DFT results

compound & space group & system & method & remark & result & lab value \\
\hline
orthorhombic WTiSi$_{2}$ & Pmc2$_{1}$, #26 & (001)-plane biaxial strain: +3% & PET-OMat-S (machine-learned potential) & - & elastic strain energy 22.53 meV/atom; direction-averaged in-plane stress σ$_{ip}$ (positive for tension) 8.550 GPa & - \\
rock-salt aluminum phosphide & - & - & WC & doubtful: it includes the strain energy of another functional's geometry & energy relative to wurtzite 225.7 meV/atom & - \\
trigonal Cu$_{2}$CdSnO$_{4}$ & P$\bar{3}$m1, #164 & - & PBEsol & - & unit-cell edge length a 3.411 Å; cell length c 11.49 Å; theoretical density 6.055 g/cm^3; nearest-neighbor distance averaged over all atoms 1.900 Å; minimum first-shell distance around Cd 2.269 Å; longest Cd bond length in the first coordination shell 2.269 Å & - \\
tetragonal Ba$_{2}$Hf$_{2}$O$_{5}$S & I4/mmm, #139 & -2.25% strain applied along the [110] axis & PBE & - & mean lateral strain ε$_{lat}$ 0.572 % & - \\
wurtzite BAs & P63mc & -1.2% biaxial strain in the (0001) plane & PBEsol & - & volume per atom 13.3 Å³ per atom & unstrained BAs (F-43m): volume = 13.63 Å³/atom (diffraction) \\
orthorhombic MgZr$_{2}$O$_{5}$ & Cmcm, #63 & (001)-plane biaxial strain: +0.75% & PBEsol & - & longest Mg bond length in the first coordination shell 2.252 Å; ε$_{⊥}$ (normal to the (001) plane) -0.518 % & - \\
orthorhombic Ga$_{2}$AlAs$_{3}$ & Imm2, #44 & (001)-plane biaxial strain: -2% & SevenNet-l3i5 (machine-learned potential) & without LO-TO splitting & ω$_{max}$(Γ) 339 1/cm & - \\
tetragonal barium iron tantalate & P4/mmm, #123 & -2.4% strain applied along the [100] axis & MACE-MPA-0 (machine-learned potential) & not the ground state & volume per atom 13.8 Å³ per atom & - \\
Ba2ScNbO6 & P4/mmm & - & vdW-DF-cx & - & theoretical band gap 0.44 eV & - \\
LiNbO3 & C2/m & -1.5% biaxial strain in the (010) plane & CHGNet 0.3.0+D3(BJ) (machine-learned potential) & - & volume per atom 11.6 Å³ per atom & unstrained LiNbO3 (R3c): volume = 10.62 Å³/atom (293 K, diffraction) \\
MgCd3S2Se2 & Cm & -1% biaxial strain in the (001) plane & PW91 & - & average electron effective mass 0.13 m_e & - \\
tetragonal LaPd$_{2}$Ge$_{2}$ & I4/mmm, #139 & - & SevenNet-0 (machine-learned potential) & - & volume per atom 19.9 Å³ per atom & - \\